{"compound": "t-lanthanum niobate", "system": "(001) plane strained biaxially by +1%", "observed": "unstrained LaNbO4 (C2/c): volume 13.85 Å³/atom (diffraction)", "method": "GGA-PBE", "mean atomic volume [Å³ per atom]": 14.6}
{"compound": "PbTi2SnO6", "space_group": "P4/mmm", "system": "at 3 GPa", "method": "PET-OMat-S (machine-learned potential)", "mean atomic volume [Å³ per atom]": 12.2}
{"compound": "GaTaCGe", "space_group": "P3m1", "system": "under 1.5 GPa", "method": "GGA-PBEsol", "mean atomic volume [Å³ per atom]": 15.9}
{"compound": "YIn₂AlO₆", "space_group": "R3", "system": "[0001] axis strained uniaxially by +0.8%", "method": "r²SCAN", "mean atomic volume [Å³ per atom]": 12.1}